First-principles data

Formula & Space group & System & Method & Remark & Calculated minimum vertical band gap [eV] & experiment \\
\hline
trigonal Ga5AlAs6 & No. 156 & +1.6% uniaxial deformation along [1-100], cell otherwise fixed & DFT (PBEsol) & doubtful: the gap is so narrow that the bands may be crossed or inverted & 0.063 & - \\
Cu4TiS4 & I-42m & at 5 GPa & HSE03 & - & 2.562 & - \\
trigonal ordered MoS0.25Se1.75 & No. 156 & ε_biax = +2% in the (0001) plane, all other strains zero & GLLB-SC & - & 0.831 & - \\
orthorhombic tin monoxide & No. 31 & +3.6% shear, axes [001] and [100] & HSE06@PBE & - & 2.555 & unstrained SnO (P4/nmm): smallest direct gap = 2.27 eV \\
tetragonal Mg2ZnO3 & No. 139 & +4.5% shear, axes [001] and [110] & GW (G0W0 from PBEsol) & - & 5.164 & - \\
trigonal HfSnSe4 & No. 164 & keeping the HfSnS4 lattice & HSE06 hybrid DFT & - & 1.389 & - \\
tetragonal lead titanate & - & ε_biax = +1.6% in the (110) plane, all other strains zero & GW (G0W0 from PBE) & - & 4.031 & - \\
HfSiO4 & Cmmm & - & DFT (PBEsol) & - & 1.839 & - \\
cubic SnZrO3 & No. 221 & - & DFT (PBE) & - & 1.769 & - \\
orthorhombic Sc2HfGeO7 & No. 36 & - & DFT (PBE) & - & 1.811 & - \\
orthorhombic CdMgBr2I2 & No. 25 & +2.4% shear, axes [010] and [001] & HSE06@PBE & - & 3.351 & - \\
monoclinic Mg3CdZn2O6 & No. 8 & biaxial ε∥ = -1.2%, (001) plane & HSE06@PBE & - & 3.138 & - \\
ordered WS1.5Se0.5 & - & 2D sheet, uniaxial strain εyy = -0.5%, y in-plane and ⊥ shortest lattice vector & r2SCAN meta-GGA & - & 2.007 & - \\
rhombohedral lithium scandium tetrafluoride & No. 166 & - & DFT (PBE) & - & 5.961 & - \\
Mo4S3O5 & - & 2D sheet & PBE0@PBE & - & 3.204 & - \\
monoclinic SnGe2Si3N8 & No. 6 & - & HSE06@PBE & - & 3.747 & - \\
MgZn4O5 & C2/m & +1.5% uniaxial strain along [001] & HSE06@PBE & - & 3.564 & Zn0.8Mg0.2O (alloy, Fm-3m): smallest direct gap = 4.73 eV (film, abstract says band gap) \\
zinc-blende BeS & F-43m & - & GW (G0W0 from PBE) & - & 7.242 & - \\
rhombohedral SrCaSTe & No. 160 & +2% [0001] uniaxial strain & HSE06@PBE & - & 3.089 & - \\
monoclinic cadmium hafnate & No. 12 & - & GLLB-SC & - & 5.061 & - \\
cubic MgCdSc4O8 & No. 216 & - & DFT (PBEsol) & - & 3.533 & - \\
InTeI & - & sheet, +0.75% uniaxial strain along a shortest lattice vector & RPBE & - & 1.923 & - \\
tetragonal HfSnO4 & No. 115 & - & r2SCAN meta-GGA & - & 2.741 & - \\
cubic Na3CuI4 & No. 215 & - & HSEsol & - & 3.544 & - \\
trigonal ordered ZnS0.25Se0.75 & No. 156 & - & PBE0@PBE & - & 3.194 & - \\
GeSi5N8 & I-4 & - & GLLB-SC & - & 5.699 & - \\
tetragonal ordered GaP0.5As0.5 & No. 115 & +0.75% shear, axes [110] and [001] & DFT-LDA & - & 1.035 & GaP0.5As0.5 (alloy, F-43m): smallest direct gap = 2.04 eV (polycrystal, 1e+17 carriers per cm³, 300 K, electroreflectance) \\
rhombohedral Ag2TaSbO6 & No. 148 & +5.4% shear, axes [1-100] and [0001] & HSE06@PBE & - & 3.383 & - \\
orthorhombic bismuth scandate & No. 62 & -1.5% [100] uniaxial strain & WC & - & 2.790 & - \\
monoclinic Be3ZnO3Se & No. 6 & +1.5% [100] uniaxial strain & DFT (PBE) & - & 0.328 & - \\
ilmenite-type zinc metagermanate & - & biaxial ε∥ = -0.5%, (10-10) plane & HSE06@PBE & - & 4.095 & - \\
tetragonal InGa2P3 & No. 119 & -2.4% [100] uniaxial strain & rVV10 & - & 0.944 & - \\